[DFT-PBEsol] NiCo2PtAl2 intermetallic in P-4m2: volumetric mass density = 7.787 g/cm3, ⟨d_NN⟩ = 2.413 Å, length of lattice vector a = 4.181 Å, c = 10.38 Å, average distance from the Pt site to its 10 nearest neighbors = 2.497 Å
[SevenNet-0+D3(BJ) (machine-learned potential)] InGa3Se4 (indium gallium selenide) in P3m1: lowest zone-center optical phonon frequency (negative if imaginary) = 18.45 cm⁻¹
[PET-OMat-S (machine-learned potential)] C1 Ge1 Pb2 in Cm: lowest zone-center optical phonon frequency (negative if imaginary) = 24.40 cm⁻¹
[PET-OMat-S (machine-learned potential)] NbRuCoNi intermetallic in Pmmm: G_VRH = 111.7 GPa, modulus of elasticity (Hill average) = 285.7 GPa, ν_VRH = 0.279, longitudinal sound velocity v_l (polycrystalline) = 6.093 km/s, aggregate shear-wave velocity V_S = 3.374 km/s, Debye temperature Θ_D from the average sound velocity = 473.7 K
[DFT (LDA)] NaCuTe in P4/nmm: harmonic average of the effective mass of holes over crystal directions = 0.231 m0
[DFT (LDA)] Ga3AlAs4 (gallium aluminum arsenide) in Cm, -1.5% biaxial strain in the (010) plane: length of lattice vector a = 14.55 Å, b lattice parameter = 4.016 Å, c = 6.767 Å, volumetric mass density = 5.081 g/cm3, ⟨d_NN⟩ = 2.415 Å, min. Ga–1NN distance = 2.415 Å
[PET-OMat-S (machine-learned potential)] Co1 Fe1 Ge1 Si1 in P21: G_VRH = 93.86 GPa, modulus of elasticity (Hill average) = 239.2 GPa, ν_VRH = 0.274, longitudinal sound velocity v_l (polycrystalline) = 6.292 km/s, aggregate shear-wave velocity V_S = 3.509 km/s, Debye temperature Θ_D from the average sound velocity = 511.8 K
[MACE-MPA-0 (machine-learned potential)] Bi2FeAlO6 (bismuth iron aluminum oxide) in R3: volume per atom = 12.4 Å3/atom
[SCAN] RuIr3O8 in R-3, -0.8% biaxial strain in the (0001) plane (remark: doubtful): DOS near E_F (about ±0.4 eV) = 0.584 states/eV per atom
[MACE-MPA-0 (machine-learned potential)] C1 Mo1 Si1 W1 in P3m1: C44 = 88.15 GPa, ν_VRH = 0.335, longitudinal sound velocity v_l (polycrystalline) = 5.707 km/s, aggregate shear-wave velocity V_S = 2.841 km/s, Debye temperature Θ_D from the average sound velocity = 409.3 K
[DFT-PBEsol] MgNi2O3 (magnesium nickel oxide) in P-3m1 (remark: doubtful: the gap is so narrow that the bands may be inverted): harmonic average of the effective mass of holes over crystal directions = 1.389 m0
[DFT-PBEsol] InGa2AlP4 (indium gallium aluminum phosphide) in Amm2, -3% biaxial strain in the (100) plane: length of lattice vector a = 4.010 Å, b lattice parameter = 7.613 Å, c = 10.80 Å, volumetric mass density = 4.080 g/cm3, ⟨d_NN⟩ = 2.339 Å, min. Al–1NN distance = 2.333 Å
[PBE+D3(BJ)] H4 Mg3 Se5 in P-3m1, at 6 GPa: theoretical min. direct gap = 2.169 eV
[TPSS] Lu2VCrO6 (lutetium vanadium chromium oxide) in P4/mmm, on the lattice of Pr2VCrO6: theoretical E_g = 0.00 eV
[PET-OMAD-S (machine-learned potential)] Ta2WN3 (tantalum tungsten nitride) in P-62m: G_VRH = 172.5 GPa, modulus of elasticity (Hill average) = 438.0 GPa, C11 = 509.2 GPa, C12 = 237.0 GPa, C13 = 175.4 GPa, C33 = 668.7 GPa
[GFN1-xTB (tight binding)] C3 Ge2 in R3m, at 4 GPa: volume per atom = 10.9 Å3/atom
[MACE-MPA-0+D3(BJ) (machine-learned potential)] PbZn5S6 (lead zinc sulfide) in P3m1: formation enthalpy = -0.76 eV per atom
[DFT-PBE] Cd3 Hg1 S3 Se1 in P3m1: electron effective mass = 0.05 m0
[PBE+U] Ba2LaMnO5 in P21: formation enthalpy = -2.95 eV per atom
[DFT-PBEsol] Ta2NbN3 (tantalum niobium nitride) in P3m1: volume per atom = 12.8 Å3/atom
[PET-OMat-S+D3(BJ) (machine-learned potential)] trigonal Te, -2.25% biaxial strain in the (0001) plane: volume per atom = 32.3 Å3/atom; vs expt.: unstrained Te (P3121): volume 34.00 Å³/atom (diffraction)
[HSE06@PBE] GaAlO3 (gallium aluminum oxide) in R3c: theoretical E_g = 5.31 eV; vs expt.: GaAlO3 (alloy, R-3c): band gap 6.45 eV (film, XPS energy-loss onset)
[GFN1-xTB (tight binding)] ZrWS4 (zirconium tungsten sulfide) in P-6m2, +1% biaxial strain in the (0001) plane (remark: doubtful: it relaxed to a cell whose proportions differ from the given one's by over 8%): volume per atom = 19.3 Å3/atom
[MACE-MPA-0 (machine-learned potential)] Ru5Pt3 intermetallic in P-6m2, -1% biaxial strain in the (0001) plane: E_strain = 5.971 meV atom⁻¹, average in-plane stress (σ_xx + σ_yy)/2 (tensile > 0) = -6.739 GPa